Compound & Space group & Method & Remark & Volume [Å³/atom] & experiment \\
\hline
FeCd4OTe4 & I-4, #82 & SevenNet-l3i5 (machine-learned potential) & - & 30 & - \\
Fe4As4Te3Se & P1, #1 & PET-OMat-S (machine-learned potential) & - & 18 & - \\
AlNaSe2 & I-42d, #122 & r2SCAN meta-GGA & - & 26 & AlNaSe2 (C2/c): volume = 24.88 Å³/atom (diffraction) \\
BiSeCl & P21/m, #11 & DFT-LDA & - & 28 & - \\
BiZnSrH & P3m1, #156 & r2SCAN meta-GGA & - & 23 & - \\
VHfSe3Te & Pm, #6 & r2SCAN+D3(BJ) & - & 24 & - \\
BiSc2La2Sb & I4mm, #107 & r2SCAN meta-GGA & - & 29 & - \\
LuLaO2Te & I4mm, #107 & r2SCAN+rVV10 & - & 20 & - \\
B6Sb & R-3m, #166 & DFT (PBEsol) & - & 10 & - \\
WFe5Al4 & P4/mmm & PET-OMat-S (machine-learned potential) & - & 12 & - \\
Nb2FeO6 & C2/m, #12 & DFT (PBEsol) & - & 12 & Nb2FeO6 (Pbcn): volume = 11.47 Å³/atom (diffraction) \\
NiCr5S8 & P-1, #2 & DFT (PBEsol) & not the ground state & 15 & - \\